Simulation summary

Formula & Space group & Case & Theory & Remark & Cell volume per atom [Å3/atom] & lab value \\
\hline
Janus SSeSn & - & at 4 GPa & PBE+D3(BJ) & - & 22 & - \\
Ag2HgSn & F-43m & - & PBE+D3(BJ) & - & 21 & - \\
As2Ge2Te5 & P-3m1 & -0.8% biaxial strain in the (0001) plane & DFT (LDA) & - & 26 & - \\
Ga7InN8 & P3m1 & - & GFN1-xTB (tight binding) & - & 13 & - \\
h-scandium nitride & - & - & WC & - & 13 & ScN (Fm-3m): volume = 10.94 Å³/atom (diffraction) \\
HfS3TeW & P3m1 & at 1 GPa & r2SCAN+D3(BJ) & - & 21 & - \\
Se4SnTa & P-3m1 & +1.5% biaxial strain in the (0001) plane & PBE+D3(BJ) & - & 24 & - \\
BrClCs2 & C2/m & +1.6% biaxial strain in the (001) plane & DFT-PBE & - & 48 & - \\
half-Heusler FeSbTa & F-43m & -0.5% biaxial strain in the (001) plane & WC & - & 17 & - \\
L12 FePt3 & - & - & WC & not the ground state & 14 & volume = 14.42 Å³/atom (diffraction) \\
CRu3 & Cmcm & at 6 GPa & MACE-MPA-0 (machine-learned potential) & - & 12 & - \\
Pt2ReS8Sn & Cm & - & rVV10 & - & 21 & - \\
CuGaLa2Ni8 & P-6m2 & - & DFT-PBEsol & - & 14 & - \\
TaNb2SbO10 & Pm & - & vdW-DF-C09 & - & 14 & - \\
Si4TiW2Zr & Pmm2 & -0.5% biaxial strain in the (100) plane & DFT-PBE & - & 16 & - \\
BiSe4V & P21/m & started as P21 & DFT-PBEsol & - & 30 & - \\